1. MgCdSTe (space group Pmc21): DFT-PBEsol volume 28.3 Å³/atom
2. ordered Cd0.5Hg0.5S (space group P-4m2): DFT-HSE06 volume 25.7 Å³/atom
3. La12AsPS10 (space group C2/m): DFT-PBEsol volume 25.0 Å³/atom
4. MnSbTe (space group P21/c): DFT-PBEsol volume 20.9 Å³/atom
5. CdHg4STe4 (space group Imm2): PET-OMat-S (machine-learned potential) volume 34.6 Å³/atom
6. Ga6PAs5 (space group Cm): DFT-r2SCAN volume 22.3 Å³/atom
7. ordered RuSi0.125Ge0.875 (space group R3): MACE-MPA-0 (machine-learned potential) volume 14.5 Å³/atom
8. Li4CuNCl2 (space group Immm): PET-MAD-S 1.6+D3(BJ) (machine-learned potential) volume 15.3 Å³/atom
9. Hf2Zr2PtAu3 (space group I4mm): DFT-r2SCAN volume 19.3 Å³/atom
10. Rb2SrZn2Se2S2 (space group Cm): DFT-PBEsol volume 27.2 Å³/atom
11. Sr6TeSe2I6 (space group C2/m): r2SCAN+D3(BJ) volume 39.9 Å³/atom
12. PrRuSi2 (space group P21/m): DFT-PBEsol volume 17.8 Å³/atom; vs experimental value: volume 18.32 Å³/atom (diffraction)
13. La2NiPtPd4B (space group I4mm): DFT-r2SCAN volume 17.1 Å³/atom
14. RbLi2AsCl6 (space group R-3): SevenNet-l3i5+D3(BJ) (machine-learned potential) volume 26.6 Å³/atom
15. VPdS2 (space group P-6m2): DFT-r2SCAN volume 15.9 Å³/atom
16. M'-lutetium tantalate: MACE-MPA-0+D3(BJ) (machine-learned potential) volume 11.8 Å³/atom; vs experimental value: volume 11.92 Å³/atom (diffraction)
17. BaAuGa (space group P213): DFT-PBEsol volume 27.4 Å³/atom
18. VFe2Pt9 (space group P4/mmm): PET-OMat-S (machine-learned potential) volume 14.9 Å³/atom
19. ZrTiCuAu3 (space group Imm2): DFT-PBEsol volume 16.6 Å³/atom
20. Li2MgZrS4 (space group P2/m): PET-MAD-S 1.6 (machine-learned potential) volume 17.9 Å³/atom
21. Cu2HgGeS4 (space group Fmm2): DFT-PBEsol volume 19.5 Å³/atom; vs experimental value: Cu2HgGeS4 (I-42m): volume 19.84 Å³/atom (diffraction)
22. Ba3Ti2O7 (space group I4/mmm): rigid-ion Morse (force field) volume 14.3 Å³/atom
23. Sr2La2O5 (space group Cmce): DFT-r2SCAN volume 16.0 Å³/atom
24. Zr4Ag3Pd5Sn4 (space group P-43m): DFT-PBEsol volume 18.1 Å³/atom